Relaxed structures from a DFT study of Br on F's site in YF3 (Pnma)

They can include metastable forms and reference structures, such as a clean host or a free molecule. Learned potentials proposed many of the starting structures, and made any amorphous part.

A periodic cell (BrF71Y24, charge -3, atomic moments summing to 0.7 μB), relaxed in r2SCAN with forces of up to 0.25 eV/Å left:
96
Lattice="6.3732 -6.8609 4.3766 -6.3732 -6.8609 -4.3766 6.3732 0 -8.7532" pbc="T T T"
F 2.147 -6.38 -11.539
Y 2.317 -8.481 -10.698
Y 5.252 -1.914 -9.311
F 1.082 -7.229 -9.124
Br 3.207 -5.085 -9.128
Y 5.512 -8.557 -9.033
F 3.353 -8.512 -8.286
Y 0.683 -5.105 -8.3
F 5.283 -10.733 -8.201
F -1.133 -6.427 -8.202
F 5.464 -6.401 -8.108
F 5.556 -3.767 -7.805
F 8.333 -10.693 -7.235
F 8.38 -6.29 -7.219
F 8.44 -3.782 -7.126
F 2.149 -10.71 -7.033
F 6.371 -8.616 -6.935
F 0.14 -8.504 -6.896
Y 4.033 -12.03 -6.804
F 2.106 -6.387 -6.844
F 2.054 -3.904 -6.824
F 6.51 -1.563 -6.744
Y 4.179 -5.106 -6.605
Y 8.705 -8.567 -6.546
Y 2.375 -8.582 -6.251
F -0.209 -5.192 -6.213
Y 2.311 -1.694 -6.173
F 6.171 -12.042 -6.083
F -2.2 -7.272 -6.071
F 4.243 -9.879 -6.016
F 4.252 -7.283 -5.967
F 6.241 -5.188 -5.931
F 4.206 -2.98 -5.853
F 4.205 -0.386 -5.931
F 1.003 -9.873 -4.907
F 7.379 -9.906 -4.903
F 7.51 -7.294 -4.913
F -5.336 -7.246 -4.928
F -3.431 -5.09 -4.877
F 1.086 -7.361 -4.805
F 7.497 -2.956 -4.831
F 1.122 -2.911 -4.754
F 2.991 -11.993 -4.731
Y 5.624 -8.563 -4.668
Y -0.87 -8.529 -4.652
F 9.394 -5.084 -4.725
F 3.203 -5.088 -4.629
Y 5.577 -1.686 -4.647
Y 0.983 -5.188 -4.203
Y 0.744 -12.009 -4.056
F -0.822 -3.951 -4.121
F 3.354 -8.647 -4.03
F -3.036 -8.547 -3.992
F -1.118 -6.396 -4.047
Y 7.263 -5.149 -4.041
F 3.343 -1.662 -3.917
F -1.128 -10.694 -3.847
F 5.221 -10.687 -3.816
F 5.391 -6.435 -3.804
F 11.628 -6.434 -3.831
F 5.401 -3.822 -3.756
F 9.767 -8.613 -3.688
F 2.072 -10.71 -2.752
F 2.403 -6.505 -2.841
Y -2.33 -4.774 -2.836
F 2.074 -13.261 -2.72
F 6.607 -8.639 -2.657
F 8.503 -6.411 -2.653
F 2.161 -3.9 -2.652
F 0.119 -8.607 -2.645
F 0.211 -1.611 -2.574
Y 3.931 -11.995 -2.498
Y 4.101 -5.149 -2.41
F 0.279 -5.68 -2.202
Y 2.314 -8.557 -1.996
Y 2.323 -1.692 -1.887
F -0.223 -11.995 -1.832
F 6.263 -5.12 -1.76
F -2.088 -7.381 -1.71
F 4.374 -7.311 -1.704
F -2.204 -9.868 -1.615
F 4.162 -9.882 -1.633
F 4.248 -2.97 -1.649
F -0.812 -3.921 -1.406
F 0.955 -9.886 -0.623
F 0.98 -7.326 -0.604
F 7.319 -7.239 -0.493
F 1.153 -2.892 -0.482
F 3.038 -5.114 -0.434
Y 5.354 -8.605 -0.075
Y 0.771 -5.06 -0.052
F 3.075 -8.322 0.075
Y 0.731 -12.074 0.249
F 5.199 -6.383 0.562
Y 3.873 -5.084 1.9
F 4.06 -7.136 2.765

A periodic cell (BrF71Y24, charge -4), relaxed in r2SCAN with forces of up to 0.32 eV/Å left:
96
Lattice="6.3732 -6.8609 4.3766 -6.3732 -6.8609 -4.3766 6.3732 0 -8.7532" pbc="T T T"
F 2.01 -6.509 -11.479
Y 2.356 -8.564 -10.701
Br 3.317 -5.217 -9.331
F 1.068 -7.356 -9.231
Y 5.548 -8.607 -9.062
Y 5.535 -1.703 -9.093
Y 0.762 -5.221 -8.451
F 3.356 -8.593 -8.331
F 5.255 -10.743 -8.197
F -1.059 -6.53 -8.227
F 5.455 -6.502 -8.064
F 5.436 -3.803 -8.135
F 8.416 -10.629 -7.21
F 8.462 -3.822 -7.159
F 2.128 -10.702 -7.141
F 2.192 -3.882 -7.068
F 6.506 -8.651 -7.001
F 0.172 -8.629 -6.972
F 2.21 -6.484 -7.039
F 8.379 -6.34 -7.031
F 6.481 -1.689 -6.943
Y 3.983 -12.009 -6.821
Y 4.093 -5.172 -6.707
F 0.106 -5.254 -6.366
Y 2.349 -8.588 -6.263
Y 8.623 -8.526 -6.279
Y 2.389 -1.719 -6.26
F 6.201 -12.066 -6.203
F 6.213 -5.105 -6.059
F 4.222 -9.872 -6.016
F -2.064 -7.302 -5.986
F 4.298 -7.334 -5.973
F 4.274 -3.003 -5.999
F 4.247 -0.433 -6.029
F 2.885 -12.005 -4.957
F 1.105 -2.991 -4.975
F 1.024 -9.912 -4.928
F 7.343 -9.886 -4.903
F 1.02 -7.323 -4.942
F 7.309 -7.297 -4.925
F 7.429 -3.022 -4.922
F -5.349 -7.318 -4.829
F -3.578 -5.458 -4.82
F 9.358 -5.139 -4.775
F 3.088 -5.152 -4.737
Y -0.824 -8.604 -4.595
Y 5.557 -1.724 -4.636
Y 5.436 -8.653 -4.468
Y 0.79 -5.119 -4.159
F 3.157 -8.516 -4.1
Y 7.185 -5.168 -4.062
Y 0.866 -12.072 -4.043
F 5.274 -10.908 -4.005
F -3.088 -8.625 -4.035
F 9.703 -8.603 -3.981
F 3.36 -1.731 -3.98
F -1.061 -10.733 -3.82
F -0.991 -6.566 -3.761
F 11.623 -6.458 -3.837
F 5.277 -6.449 -3.788
F 5.314 -3.871 -3.82
Y -2.221 -4.701 -3.227
F -0.369 -3.514 -3.122
F 8.539 -6.458 -2.791
F 2.229 -13.273 -2.73
F 2.225 -10.718 -2.742
F 6.758 -8.509 -2.699
F 2.163 -6.419 -2.698
F 2.205 -3.82 -2.74
F 0.201 -8.688 -2.577
F 0.18 -1.345 -2.514
F 4.585 -9.428 -2.375
Y 3.997 -5.155 -2.428
Y 4.208 -11.753 -2.073
Y 2.372 -1.633 -1.923
F -0.171 -12.05 -1.761
Y 2.422 -8.667 -1.835
F -2.074 -7.579 -1.76
F 6.263 -5.151 -1.813
F -2.182 -2.778 -1.787
F -0.11 -5.367 -1.738
F -2.179 -9.99 -1.624
F 4.237 -7.222 -1.574
F 4.268 -3.002 -1.644
F 0.97 -9.943 -0.574
F 1.03 -2.99 -0.638
F 1.067 -7.362 -0.524
F 7.487 -7.278 -0.548
F 3.036 -5.128 -0.363
Y 5.422 -8.799 -0.24
Y 0.82 -5.16 0.177
Y 0.755 -12.048 0.34
F 3.246 -8.206 0.521
F 5.31 -6.374 0.529
Y 3.978 -5.172 1.874
F 4.146 -7.194 2.794

A periodic cell (BrF71Y24, charge -3, atomic moments summing to 0.8 μB), relaxed in r2SCAN with forces of up to 0.32 eV/Å left:
96
Lattice="6.3732 -6.8609 4.3766 -6.3732 -6.8609 -4.3766 6.3732 0 -8.7532" pbc="T T T"
F 2.072 -6.475 -11.532
Y 2.36 -8.536 -10.707
F 1.012 -7.31 -9.252
Br 3.273 -5.229 -9.322
Y 5.528 -8.587 -9.053
Y 5.551 -1.684 -9.063
Y 0.753 -5.179 -8.45
F 3.339 -8.577 -8.348
F 5.271 -10.724 -8.202
F -1.137 -6.444 -8.234
F 5.433 -3.787 -8.12
F 5.455 -6.509 -8.04
F 2.135 -10.693 -7.153
F 8.46 -10.624 -7.208
F 8.444 -6.399 -7.1
F 8.472 -3.831 -7.139
F 0.154 -8.584 -6.965
F 2.192 -6.474 -7.024
F 2.152 -3.882 -7.05
F 6.482 -8.643 -6.935
F 6.489 -1.666 -6.948
Y 3.974 -12.013 -6.842
Y 4.097 -5.152 -6.708
Y -2.184 -5.045 -6.567
F 0.083 -5.338 -6.366
Y 2.36 -8.59 -6.279
Y 8.673 -8.554 -6.314
Y 2.325 -1.707 -6.298
F 6.179 -12.022 -6.176
F 6.25 -5.111 -6.093
F 4.231 -9.885 -6.018
F -2.092 -7.31 -5.979
F 4.274 -7.324 -5.998
F 4.236 -2.983 -6.002
F 4.216 -0.432 -6.044
F 1.111 -2.995 -4.972
F 2.907 -12.001 -4.939
F 1.05 -9.914 -4.933
F 7.397 -9.875 -4.914
F 1.088 -7.37 -4.897
F 7.393 -7.289 -4.935
F 7.42 -2.983 -4.927
F -5.311 -7.294 -4.842
F -3.561 -5.216 -4.841
F 9.378 -5.151 -4.779
F 3.112 -5.174 -4.729
Y -0.815 -8.621 -4.631
Y 5.523 -8.6 -4.618
Y 5.525 -1.701 -4.642
Y 0.827 -5.129 -4.217
F 3.287 -8.544 -4.05
Y 7.202 -5.134 -4.083
Y 0.864 -12.088 -4.049
F -3.073 -8.641 -4.04
F 9.702 -8.584 -3.99
F 3.358 -1.717 -3.967
F -1.041 -10.738 -3.83
F 5.3 -10.738 -3.847
F -0.944 -6.566 -3.817
F 5.325 -6.433 -3.842
F 11.637 -6.44 -3.848
F 5.321 -3.859 -3.841
Y -2.135 -4.754 -3.097
F -0.21 -3.583 -3.033
F 8.497 -6.448 -2.78
F 2.24 -13.275 -2.71
F 2.176 -10.726 -2.735
F 6.587 -8.585 -2.671
F 2.112 -6.415 -2.705
F 2.249 -3.848 -2.743
F 0.178 -8.662 -2.604
F 0.176 -1.348 -2.497
Y 4.03 -5.168 -2.432
F 4.236 -9.643 -1.902
Y 2.328 -8.543 -1.948
Y 2.363 -1.679 -1.93
F -0.17 -12.049 -1.769
F -2.063 -7.558 -1.776
F 6.267 -5.142 -1.818
F -2.124 -2.786 -1.755
F 4.22 -7.248 -1.654
F -0.203 -5.421 -1.662
F 4.287 -3.009 -1.655
F -2.17 -9.969 -1.627
F 0.993 -9.896 -0.583
F 1.037 -2.991 -0.618
F 1.047 -7.35 -0.52
F 7.478 -7.299 -0.531
F 3.034 -5.126 -0.383
Y 5.424 -8.866 -0.125
Y 0.814 -5.153 0.199
Y 0.768 -12.021 0.333
F 3.179 -8.444 0.336
F 5.28 -6.394 0.508
Y 3.992 -5.154 1.871
F 4.162 -7.22 2.738

A periodic cell (BrF71Y24, charge -1, atomic moments summing to 0.8 μB), relaxed in r2SCAN with forces of up to 0.26 eV/Å left:
96
Lattice="6.3732 -6.8609 4.3766 -6.3732 -6.8609 -4.3766 6.3732 0 -8.7532" pbc="T T T"
F 2.087 -6.472 -11.579
Y 2.337 -8.547 -10.69
Br 3.196 -5.138 -9.25
F 1.003 -7.272 -9.244
Y 5.517 -8.555 -9.068
Y 5.517 -1.738 -9.064
F 3.326 -8.51 -8.388
Y 0.692 -5.148 -8.331
F 5.21 -10.695 -8.214
F -1.13 -6.45 -8.163
F 5.444 -6.473 -8.122
F 5.448 -3.821 -8.117
F 2.136 -10.691 -7.155
F 8.469 -10.685 -7.208
F 8.468 -6.44 -7.136
F 8.469 -3.852 -7.136
F 6.509 -8.631 -6.964
F 2.127 -6.426 -6.965
F 2.123 -3.869 -6.959
F 6.505 -1.663 -6.957
F 0.142 -8.563 -6.929
Y 3.971 -12.007 -6.814
Y 4.117 -5.149 -6.667
Y -2.328 -5.148 -6.625
Y 2.367 -8.578 -6.297
Y 8.711 -8.609 -6.315
Y 2.363 -1.718 -6.294
F -0.034 -5.151 -6.169
F 6.158 -12.006 -6.139
F 6.27 -5.149 -6.103
F 4.223 -9.861 -6.01
F -2.137 -7.33 -5.963
F 4.263 -7.313 -6.003
F 4.261 -2.984 -6.003
F 4.221 -0.434 -6.011
F 2.905 -12.007 -4.912
F 1.072 -9.891 -4.936
F 7.374 -9.884 -4.87
F 1.149 -7.348 -4.866
F 7.425 -7.321 -4.921
F 7.424 -2.974 -4.92
F 1.143 -2.949 -4.862
F 9.378 -5.146 -4.802
Y -0.794 -8.635 -4.657
F 3.122 -5.148 -4.668
Y 5.538 -8.598 -4.631
Y 5.538 -1.697 -4.632
Y 0.857 -12.008 -4.062
Y 0.929 -5.148 -4.094
Y 7.225 -5.148 -4.102
F -3.066 -8.608 -4.019
F 3.357 -8.571 -3.958
F 9.699 -8.645 -4.007
F 3.355 -1.726 -3.96
F -0.854 -6.548 -3.875
F -0.861 -3.754 -3.872
F -1.055 -10.739 -3.849
F 5.245 -10.707 -3.784
F 11.583 -6.459 -3.834
F 5.344 -6.435 -3.835
F 5.343 -3.861 -3.836
Y -2.353 -5.159 -3.089
F 8.509 -6.463 -2.778
F 2.153 -13.313 -2.743
F 2.151 -10.705 -2.74
F 2.179 -6.428 -2.69
F 2.179 -3.868 -2.689
F 0.181 -8.646 -2.607
F 6.516 -8.596 -2.553
F 0.183 -1.648 -2.607
Y 4.07 -5.149 -2.424
Y 2.356 -8.597 -1.913
F -0.108 -5.149 -1.897
Y 2.355 -1.698 -1.911
F -0.209 -12.007 -1.779
F -2.075 -7.383 -1.835
F 6.263 -5.147 -1.794
F -2.071 -2.898 -1.832
F -2.177 -9.887 -1.662
F 4.268 -7.286 -1.662
F 4.266 -3.012 -1.662
F 4.234 -9.83 -1.582
F 0.969 -9.863 -0.55
F 1.049 -7.304 -0.585
F 7.441 -7.266 -0.56
F 1.048 -2.99 -0.584
F 2.631 -12.016 -0.517
F 0.967 -0.43 -0.55
F 3.068 -5.147 -0.384
Y 5.576 -8.525 -0.275
Y 0.84 -5.147 0.176
Y 0.651 -12.007 0.334
F 3.305 -8.543 0.358
F 5.316 -6.418 0.529
Y 3.976 -5.146 1.897
F 4.194 -7.263 2.719

A periodic cell (BrF71Y24, charge +3, atomic moments summing to 0.9 μB), relaxed in r2SCAN with forces of up to 0.26 eV/Å left:
96
Lattice="6.3732 -6.8609 4.3766 -6.3732 -6.8609 -4.3766 6.3732 0 -8.7532" pbc="T T T"
F 2.227 -6.424 -11.479
Y 2.244 -8.627 -10.766
F 4.274 -6.948 -10.14
F 0.915 -7.219 -9.402
Y 5.656 -8.639 -8.972
Y 5.501 -1.757 -8.993
Br 3.324 -5.913 -8.724
Y 0.517 -5.124 -8.461
F 3.294 -8.337 -8.407
F 5.318 -10.734 -8.262
F -1.211 -6.434 -8.227
F 5.33 -4.026 -8.104
F 5.679 -6.566 -7.944
F 2.697 -4.391 -7.649
F 1.824 -6.522 -7.154
F 8.585 -3.851 -7.165
F 2.157 -10.678 -7.07
F 8.593 -6.46 -7.142
F 8.454 -10.754 -7.013
F 0.075 -8.605 -6.954
F 6.548 -8.704 -6.86
F 6.436 -1.821 -6.935
Y 4.033 -11.973 -6.826
Y 8.735 -8.561 -6.259
F -0.194 -5.093 -6.269
F 6.194 -11.956 -6.18
Y 2.297 -8.606 -6.236
Y 4.575 -5.085 -6.172
F 4.249 -9.8 -6.119
F 4.126 -7.263 -6.083
F 6.68 -5.067 -6.131
F 4.119 -2.929 -6.062
F -2.214 -7.268 -6.037
F 4.249 -0.396 -6.039
F 1.126 -3.071 -5.135
F 0.989 -9.853 -4.898
F -5.352 -7.327 -4.864
F 1.01 -7.279 -4.92
F 7.436 -7.289 -4.875
F 2.98 -11.987 -4.775
F -3.376 -5.081 -4.795
F 7.451 -2.929 -4.838
F 7.423 -9.907 -4.736
Y -0.895 -8.581 -4.677
Y 5.525 -8.564 -4.683
F 2.964 -5.134 -4.732
F 9.455 -5.115 -4.727
Y 5.488 -1.686 -4.625
Y 0.772 -11.988 -4.112
F 3.294 -8.56 -4.057
F 5.263 -6.321 -4.088
Y 0.819 -5.147 -4.123
F 5.25 -3.931 -4.096
F -3.053 -8.555 -3.982
F 9.66 -8.595 -3.973
Y 7.306 -5.114 -4.013
F -0.992 -3.803 -3.983
F 3.268 -1.68 -4.019
F 5.142 -10.686 -3.905
F -1.104 -6.424 -3.888
F -1.112 -10.704 -3.838
F 11.685 -6.448 -3.815
Y -2.345 -4.979 -2.788
F 2.034 -13.27 -2.703
F 2.053 -10.703 -2.744
F 2.101 -6.408 -2.731
F 8.527 -6.377 -2.681
F 2.081 -3.852 -2.738
F 6.484 -8.508 -2.615
F 0.121 -1.742 -2.64
Y 3.889 -11.992 -2.492
F 0.061 -8.538 -2.544
Y 3.984 -5.131 -2.452
Y 2.328 -8.576 -1.995
Y 2.289 -1.706 -1.952
Y 8.709 -8.451 -1.91
F -0.203 -5.122 -1.867
F 6.205 -5.12 -1.9
F -0.164 -11.993 -1.787
F 4.186 -9.845 -1.7
F 4.231 -7.281 -1.745
F 4.224 -2.987 -1.744
F -2.177 -9.692 -1.614
F -2.171 -3.116 -1.565
F 1.136 -7.34 -0.562
F 1.104 -9.888 -0.513
F 7.395 -7.257 -0.545
F 1.005 -2.999 -0.53
F 3.08 -5.139 -0.441
Y 5.526 -8.528 -0.346
Y 0.935 -5.169 0.171
Y 0.792 -12.043 0.272
F 3.407 -8.657 0.46
F 5.277 -6.411 0.508
Y 4.039 -5.146 1.961
F 4.264 -7.329 2.755

A periodic cell (BrF143Y48), relaxed in r2SCAN with forces of up to 0.22 eV/Å left:
192
Lattice="0 -13.7217 0 12.7464 -6.8609 0 0 -6.8609 13.1298" pbc="T T T"
Y 7.297 -12.006 0.206
Y 0.8 -12.006 0.283
Y 0.844 -5.146 0.289
Y 7.212 -5.146 0.289
F 3.328 -15.438 0.363
F 9.712 -15.45 0.393
F 5.399 -13.299 0.373
F 5.399 -10.715 0.372
F 3.329 -8.574 0.363
F 9.713 -8.563 0.393
F 11.704 -13.289 0.541
F 11.703 -10.725 0.541
F 5.312 -6.423 0.524
F 5.312 -3.868 0.525
F 11.687 -20.147 0.553
F 11.687 -17.588 0.553
F 2.152 -13.307 1.572
F 8.533 -13.283 1.645
Y 4.093 -12.006 1.558
F 2.152 -10.706 1.572
F 8.533 -10.73 1.645
F 8.504 -17.587 1.672
F 2.128 -6.441 1.678
F 8.505 -6.425 1.671
F 2.129 -3.851 1.678
F 6.544 -15.454 1.761
F 0.156 -8.59 1.813
F 6.544 -8.558 1.761
F 0.156 -1.702 1.812
Y 10.392 -18.867 1.95
Y 10.418 -12.007 1.934
Y 4.012 -5.146 1.93
Y 2.358 -15.401 2.476
Y 8.725 -15.441 2.451
F 6.232 -12.006 2.471
Y 2.358 -8.612 2.477
Y 8.726 -8.572 2.451
F 4.333 -14.194 2.572
F 12.619 -12.007 2.585
F 4.334 -9.819 2.572
F 6.222 -5.146 2.571
F 12.566 -18.867 2.654
F 4.229 -16.723 2.731
F 10.61 -16.718 2.731
F 10.621 -14.155 2.719
F 10.621 -9.857 2.718
F 4.229 -7.291 2.73
F 10.61 -7.294 2.731
F 7.408 -16.713 3.848
F 7.433 -14.151 3.806
F 7.433 -9.861 3.805
F 7.408 -7.299 3.847
F 0.985 -14.135 3.904
F 0.985 -9.879 3.904
F 1.057 -7.309 3.868
F 1.057 -2.983 3.867
F 9.373 -18.868 4.004
Br 3.159 -12.007 4.018
F 9.432 -12.006 3.99
F 3.038 -5.146 4.005
Y 5.536 -15.414 4.097
Y 11.895 -15.428 4.119
Y 5.537 -8.598 4.097
Y 11.895 -8.586 4.119
Y 7.176 -18.867 4.642
Y 7.215 -12.006 4.595
Y 0.837 -5.146 4.655
F 3.321 -15.368 4.751
F 9.682 -15.429 4.77
F 3.321 -8.645 4.75
F 9.682 -8.584 4.77
F 5.301 -17.577 4.904
F 11.691 -13.286 4.911
Y 0.634 -12.007 4.85
F 11.691 -10.727 4.911
F 5.301 -6.436 4.904
F 11.568 -20.172 4.965
F 11.568 -17.563 4.966
F 5.439 -13.325 5.026
F 5.439 -10.688 5.025
F 2.122 -17.577 6.043
F 8.489 -13.286 6.023
F 8.488 -10.728 6.024
F 2.122 -6.436 6.044
F 8.452 -20.158 6.051
F 8.452 -17.577 6.051
F 6.507 -15.464 6.199
F 0.108 -15.417 6.213
F 2.051 -13.274 6.23
F 2.052 -10.739 6.229
F 0.109 -8.597 6.213
F 6.507 -8.548 6.198
Y 4.012 -18.867 6.29
Y 10.287 -18.868 6.344
Y 10.38 -12.007 6.301
Y 4.114 -12.006 6.552
Y 8.702 -15.42 6.838
Y 8.702 -8.593 6.838
Y 2.323 -15.427 6.856
Y 2.323 -8.586 6.856
F 6.21 -18.867 6.96
F 12.497 -18.868 7.019
F 6.283 -12.007 7.042
F 12.593 -12.007 6.955
F 10.558 -21.015 7.139
F 4.219 -16.712 7.09
F 10.558 -16.721 7.139
F 4.233 -14.172 7.13
F 10.599 -14.15 7.098
F 10.599 -9.863 7.098
F 4.234 -9.839 7.129
F 4.219 -7.299 7.091
F 1.036 -16.725 8.228
F 7.423 -14.156 8.25
F 7.422 -9.856 8.249
F 1.037 -7.29 8.228
F 7.433 -21.016 8.254
F 7.433 -16.718 8.254
F 1.027 -14.173 8.311
F 1.027 -9.842 8.31
F 3.039 -18.867 8.366
F 9.391 -18.867 8.398
F 9.411 -12.007 8.377
Y 11.89 -22.302 8.502
Y 5.535 -15.447 8.49
Y 11.89 -15.434 8.502
F 3.045 -12.007 8.5
Y 5.535 -8.565 8.49
Y 0.82 -18.868 9.023
Y 7.203 -18.867 9.039
F 3.317 -15.436 9.146
Y 0.814 -12.007 9.08
Y 7.222 -12.006 9.074
F 3.317 -8.579 9.146
F 9.695 -22.315 9.161
F 9.696 -15.42 9.162
F 11.682 -24.449 9.288
F 5.31 -20.153 9.254
F 11.67 -20.15 9.303
F 5.31 -17.582 9.253
F 11.67 -17.585 9.304
F 5.308 -13.283 9.28
F 11.683 -13.286 9.288
F 5.308 -10.731 9.28
F 2.12 -20.152 10.398
F 8.511 -20.148 10.433
F 2.119 -17.584 10.399
F 8.511 -17.586 10.434
F 8.518 -13.287 10.433
F 8.518 -10.725 10.433
F 2.116 -13.285 10.469
F 2.116 -10.728 10.469
F 6.512 -22.301 10.568
Y 4.013 -18.867 10.598
F 0.126 -15.438 10.573
F 6.512 -15.433 10.568
F 0.126 -8.577 10.573
Y 10.395 -18.867 10.68
Y 4.019 -12.007 10.709
Y 10.403 -12.006 10.692
Y 8.741 -22.306 11.221
Y 2.339 -15.443 11.22
Y 8.741 -15.428 11.222
Y 2.34 -8.57 11.22
F 12.6 -25.728 11.337
F 6.253 -18.868 11.269
F 12.606 -18.868 11.338
F 6.235 -12.007 11.331
F 4.233 -21.018 11.436
F 4.233 -16.717 11.436
F 10.627 -23.586 11.482
F 10.617 -21.016 11.485
F 10.617 -16.718 11.484
F 4.241 -14.151 11.459
F 10.627 -14.148 11.483
F 4.242 -9.863 11.459
F 7.434 -23.599 12.597
F 7.478 -21.035 12.597
F 1.033 -16.733 12.586
F 7.478 -16.7 12.597
F 1.052 -14.16 12.623
F 7.434 -14.136 12.598
F 1.053 -9.853 12.622
F 1.033 -7.279 12.585
F 3.035 -18.868 12.655
F 9.47 -18.868 12.746
Y 5.55 -22.327 12.833
Y 5.55 -15.408 12.833
F 3.048 -12.007 12.776
F 9.419 -12.006 12.757
Y 11.914 -22.298 12.875
Y 11.914 -15.437 12.874

A periodic cell (BrF143Y48, charge +2), relaxed in r2SCAN with forces of up to 0.13 eV/Å left:
192
Lattice="0 -13.7217 0 12.7464 -6.8609 0 0 -6.8609 13.1298" pbc="T T T"
Y 7.301 -12.01 0.183
Y 0.855 -5.161 0.25
Y 0.794 -12.02 0.265
Y 7.216 -5.137 0.263
F 3.374 -15.413 0.416
F 9.709 -15.444 0.36
F 5.437 -10.659 0.364
F 3.385 -8.629 0.394
F 9.718 -8.583 0.356
F 11.694 -20.164 0.524
F 11.696 -17.601 0.532
F 5.343 -13.283 0.458
F 11.724 -13.309 0.516
F 11.72 -10.739 0.504
F 5.319 -6.407 0.494
F 5.313 -3.857 0.512
Y 4.072 -11.825 1.492
F 8.49 -17.589 1.65
F 2.203 -13.28 1.598
F 8.518 -13.288 1.631
F 8.512 -10.748 1.639
F 2.111 -10.728 1.665
F 2.155 -6.435 1.656
F 8.481 -6.433 1.654
F 2.146 -3.868 1.654
F 6.453 -15.403 1.811
F 0.157 -8.61 1.826
F 6.504 -8.576 1.752
F 0.135 -1.731 1.778
Y 10.369 -18.885 1.908
Y 10.428 -12.022 1.892
Y 4.038 -5.142 1.921
Y 2.284 -15.471 2.411
Y 8.727 -15.45 2.42
Y 8.704 -8.586 2.414
F 6.174 -11.986 2.501
Y 2.345 -8.566 2.462
F 12.572 -18.904 2.606
F 12.628 -12.017 2.556
F 6.222 -5.14 2.56
F 10.606 -16.737 2.692
F 4.23 -16.608 2.706
F 10.619 -14.175 2.685
F 4.239 -9.907 2.718
F 10.607 -9.876 2.683
F 4.248 -7.314 2.711
F 10.596 -7.315 2.691
F 4.191 -13.88 2.89
F 7.435 -16.737 3.833
F 0.971 -14.161 3.837
F 7.467 -14.179 3.793
F 7.407 -9.864 3.802
F 7.402 -7.319 3.833
F 1.04 -2.995 3.829
F 9.471 -12.021 3.947
F 1.028 -9.943 3.927
F 1.068 -7.32 3.859
F 9.38 -18.889 3.979
F 3.053 -5.131 3.97
Y 11.893 -15.447 4.089
Br 3.398 -12.485 4.099
Y 5.538 -8.6 4.114
Y 11.85 -8.624 4.102
Y 5.605 -15.477 4.156
Y 7.3 -12.013 4.543
Y 7.2 -18.897 4.627
Y 0.836 -5.147 4.625
F 3.329 -15.358 4.736
Y 0.584 -12.094 4.731
F 9.667 -8.596 4.741
F 9.707 -15.458 4.752
F 3.311 -8.578 4.76
F 11.55 -20.204 4.913
F 5.314 -17.593 4.862
F 11.583 -17.606 4.902
F 11.703 -13.303 4.885
F 11.691 -10.745 4.892
F 5.31 -6.443 4.893
F 5.617 -13.386 5.146
F 5.416 -10.775 5.054
F 2.736 -11.097 5.31
F 8.461 -20.178 6.035
F 2.129 -17.562 6.002
F 8.471 -17.596 6.041
F 8.552 -13.315 5.988
F 8.549 -10.726 5.978
F 2.14 -6.389 6.034
F 6.536 -15.539 6.216
F 0.106 -15.426 6.17
F 1.962 -13.259 6.184
F 0.162 -8.591 6.16
F 6.487 -8.601 6.21
Y 10.3 -18.883 6.323
Y 4.033 -18.837 6.272
Y 10.412 -12.027 6.299
Y 2.303 -15.43 6.828
Y 8.744 -15.437 6.839
Y 4.444 -12.034 6.803
Y 8.721 -8.609 6.834
Y 2.363 -8.457 6.835
F 6.226 -18.858 6.939
F 12.544 -18.862 6.917
F 12.622 -12.023 6.933
F 6.549 -11.97 7.026
F 10.573 -21.027 7.11
F 4.23 -16.714 7.062
F 10.605 -16.739 7.092
F 4.223 -14.21 7.066
F 10.645 -14.172 7.083
F 10.62 -9.872 7.088
F 4.12 -9.84 7.087
F 4.259 -7.269 7.078
F 1.159 -9.979 8.002
F 7.441 -21.018 8.231
F 1.038 -16.73 8.202
F 7.44 -14.165 8.242
F 1.063 -7.311 8.223
F 3.052 -18.874 8.345
F 7.464 -16.728 8.262
F 1.029 -14.192 8.293
F 7.451 -9.855 8.274
F 9.42 -18.868 8.389
Y 11.931 -15.459 8.449
F 3.014 -12.028 8.434
F 9.447 -12.014 8.383
Y 11.889 -22.315 8.494
Y 5.554 -15.477 8.475
Y 5.556 -8.556 8.478
Y 0.831 -18.861 9.007
Y 7.223 -18.875 9.022
Y 0.817 -12.039 9.037
F 3.335 -15.429 9.119
F 9.741 -15.443 9.128
F 5.279 -13.226 9.118
Y 7.296 -12.012 9.116
F 5.269 -10.777 9.125
F 3.331 -8.543 9.117
F 9.702 -22.318 9.152
F 5.326 -17.594 9.233
F 11.697 -24.459 9.28
F 5.329 -20.161 9.256
F 11.671 -20.149 9.26
F 11.745 -17.581 9.253
F 11.715 -13.304 9.269
F 8.514 -20.153 10.428
F 2.129 -20.144 10.389
F 2.131 -17.576 10.374
F 8.525 -17.6 10.426
F 2.124 -13.281 10.444
F 8.562 -13.301 10.434
F 2.118 -10.705 10.382
F 6.511 -22.326 10.547
F 6.522 -15.402 10.54
F 8.549 -10.736 10.463
F 0.186 -8.604 10.498
Y 4.02 -18.863 10.575
F 0.14 -15.446 10.568
Y 10.412 -18.876 10.655
Y 4.001 -11.998 10.687
Y 10.447 -12.02 10.694
Y 8.752 -22.302 11.214
Y 2.35 -15.45 11.187
Y 8.769 -15.445 11.191
Y 2.355 -8.563 11.185
F 12.63 -25.735 11.325
F 6.239 -18.869 11.28
F 12.62 -18.882 11.307
F 6.228 -12.003 11.266
F 4.252 -16.709 11.412
F 10.652 -16.733 11.44
F 4.254 -14.136 11.416
F 4.25 -9.857 11.423
F 10.648 -23.587 11.47
F 4.234 -21.001 11.454
F 10.636 -21.019 11.46
F 10.663 -14.17 11.457
F 7.431 -23.585 12.6
F 7.445 -21.03 12.59
F 3.028 -18.807 12.649
F 1.068 -16.742 12.601
F 7.497 -16.69 12.57
F 1.089 -14.181 12.619
F 7.457 -14.122 12.572
F 1.087 -9.855 12.598
F 1.059 -7.298 12.589
F 9.476 -18.877 12.732
F 3.056 -11.995 12.738
Y 5.552 -22.311 12.822
Y 11.921 -15.457 12.842
Y 5.581 -15.374 12.781
F 9.435 -12.017 12.758
Y 11.93 -22.31 12.854
